crystal	space group	method	shear modulus [GPa]	Young's modulus [GPa]	expt.
K3TaO4	P2/c, No. 13	r²SCAN+rVV10	30	77	-
Co2Al2Si	P-3m1, No. 164	r²SCAN	105	263	-
Lu2AgSi3	Imm2, No. 44	LDA	55	142	-
Bi2GaAsTe6	R-3	r²SCAN+rVV10	14	35	-
W2B	I4/mcm	r²SCAN	168	435	-
YO	R-3m	r²SCAN	52	135	-
ordered W0.5Mo0.5O2	Cmmm, No. 65	r²SCAN+U	100	261	-
Ag2TeCl6	P-31m, No. 162	r²SCAN+rVV10	9	26	-
Sc3B3N	Cmcm	GGA-PBEsol	149	349	-
Y4Rh7As6	Im-3m, No. 229	r²SCAN	64	168	-
κ-gallium sesquioxide	-	r²SCAN	77	205	Ga2O3 (C2/m): shear modulus 79.9 GPa (single crystal, resonant ultrasound spectroscopy); Ga2O3 (Pna21): Young's modulus 256.1 GPa (film, (001) face, nanoindentation)
AgIr2Te4	P-3m1, No. 164	r²SCAN+rVV10	32	84	-
ScHf4Ag2B8	P3m1, No. 156	r²SCAN	124	300	-
Ni5Si3	P6_3/mcm, No. 193	r²SCAN	66	176	Ni5Si3 (phase not stated): Young's modulus 176.58 GPa
Sc3Hf4Ir4Pt3Sb7	R3m, No. 160	r²SCAN	70	182	-
Pb2Ce2N2Se3	R-3m, No. 166	r²SCAN	41	104	-
Pd2CuSn	P4/mmm, No. 123	r²SCAN	49	134	-
Ti3O4	Pnma, No. 62	r²SCAN+U	140	338	-
La2SnO5	Pnma	r²SCAN	52	138	-
ScMo(BO3)2	R-3	r²SCAN+U	84	218	-
ordered Ge0.5Si0.5OsS2	P1, No. 1	r²SCAN	97	234	-
ScHO	P6_3mc, No. 186	r²SCAN+rVV10	80	205	-
Sr4HgSi	P2_1/m, No. 11	r²SCAN	14	36	-
BeGaAsTe	Pmn21	r²SCAN+rVV10	45	110	-
Ge4S5	Immm, No. 71	r²SCAN+rVV10	31	80	-
MgAl4	P-3m1	r²SCAN+rVV10	32	85	-
Sr4HgAl6O14	P4_2/mnm, No. 136	r²SCAN	42	106	-
Hg3Mo8Se16	P-3m1, No. 164	r²SCAN+rVV10	23	58	-
OsIr3Al4	Im-3m, No. 229	GGA-PBEsol	144	363	-
Li7MgCu4Ge3Si	R3m	r²SCAN+rVV10	46	113	-
Ba6Mg12Bi11Sb	P31m, No. 157	r²SCAN	24	60	-
LaV3O9	P2_1/m, No. 11	r²SCAN	21	59	-